Calculated properties

SnO [No. 159] by HSE06, on the structure from r2SCAN+rVV10, of the electrons alone, at long wavelengths => birefringence in HSE06 0.021, refractive index in HSE06 2.463 [experimental value: SnO (P4/nmm): refractive index 2.78 (at 589 nm)]
GdAgO3 [Pbcm] by HSE06, on the structure from r2SCAN, of the electrons alone, at long wavelengths => birefringence in HSE06 0.582, refractive index in HSE06 2.370
NaAl(CN2)2 [No. 62] by HSE06, on the structure from r2SCAN+rVV10, of the electrons alone, at long wavelengths => birefringence in HSE06 0.403, refractive index in HSE06 1.687
SrHf(BO3)2 [No. 148] by HSE06, on the structure from r2SCAN, of the electrons alone, at long wavelengths => birefringence in HSE06 0.124, refractive index in HSE06 1.736
half-Heusler ZrRuTe by HSE06, on the structure from r2SCAN+rVV10, of the electrons alone, at long wavelengths => birefringence in HSE06 0.000, refractive index in HSE06 3.793
1T-PtS2 [P-3m1] by HSE06, on the structure from r2SCAN+rVV10, of the electrons alone, at long wavelengths => birefringence in HSE06 1.139, refractive index in HSE06 3.593
moissanite-6H (SiC) by HSE06, on the structure from r2SCAN, of the electrons alone, at long wavelengths => birefringence in HSE06 0.033, refractive index in HSE06 2.540 [experimental value: size of the birefringence 0.043 (6-layer polytype, at 589 nm, Thibault's sodium-light value), refractive index 2.67 (α, 6H)]
Li2C2O4 [No. 14] by HSE06, on the structure from r2SCAN, of the electrons alone, at long wavelengths => birefringence in HSE06 0.143, refractive index in HSE06 1.589
HfSnS3 [No. 14] by HSE06, on the structure from r2SCAN+rVV10, of the electrons alone, at long wavelengths => birefringence in HSE06 0.168, refractive index in HSE06 2.962
Rb3Er2Cl9 [P-3m1] by HSE06, on the structure from r2SCAN+rVV10, of the electrons alone, at long wavelengths => birefringence in HSE06 0.013, refractive index in HSE06 1.641